Calculated properties

- tetragonal SrPbTi₂O₆ (P4/mmm), at the lattice parameters of SrPbSn₂O₆: DFT-PBEsol (remark: doubtful) electron band mass 0.68 m0
- Ag2CuIn3Sn2 (Pm): DFT-PBEsol calculated band gap 0.00 eV
- cubic perovskite cesium tin tribromide, +1% uniaxial deformation along [110]: PBE+D3(BJ) electron band mass 0.11 m0
- tetragonal HfVO₄ (I4₁md): PET-OMat-S (machine-learned potential) (remark: without LO-TO splitting) ω_max(Γ) 780 1/cm
- BaCaCr4O8 (Cmc21): PBE+U largest on-site spin moment 2.910 μ_B
- orthorhombic SnSiO₄ (Cmmm): DFT-PBE static k value 14.0
- fluorite-type ScH2 (Fm-3m): DFT-PBEsol V/N 8.8 Å^3/atom; vs expt.: volume 9.12 Å³/atom (diffraction)
- trigonal WHfS₃Te (P3m1), at the lattice parameters of WMoS₃Te: rev-vdW-DF2 D(E) averaged from about 0.2 eV below to about 0.2 eV above EF 0.602 states/eV per atom
- CdI2, sheet: GLLB-SC hole conductivity effective mass (directional harmonic mean) 0.708 m0
- rhombohedral chromic oxide (R-3c), (0001) biaxial strain, ε = -1%: CHGNet 0.3.0 (machine-learned potential) total energy per atom referenced to zero strain 1.755 meV per atom, average in-plane normal stress (+ tensile, − compressive) -2.652 GPa
- tetragonal Hf₂Pd (I4/mmm): DFT-PBE V/N 19.5 Å^3/atom; vs expt.: volume 19.48 Å³/atom (diffraction)
- orthorhombic NaFeMnO₄ (Imma): DFT-PBE (remark: not the ground state) formation energy from the elements -1.51 eV per atom
- rhombohedral ZnGeS₂ (R-3m): DFT (LDA) D(E) averaged from about 0.2 eV below to about 0.2 eV above EF 0.114 states/eV per atom
- Mo4Cr4CN7 (P3m1), +1.6% biaxial strain in the (0001) plane: DFT-PBE (remark: doubtful) strain perpendicular to the (0001) plane -0.800 %
- tetragonal CaBGeO (P4/nmm): DFT-PBEsol D_calc 4.169 g/cm3, mean nearest-neighbor separation 1.840 Å, a-axis length 3.959 Å, c 7.089 Å, average O-site bond length (first coordination sphere) 1.442 Å
- TiTaAl2 (Amm2): DFT-PBEsol V/N 16.0 Å^3/atom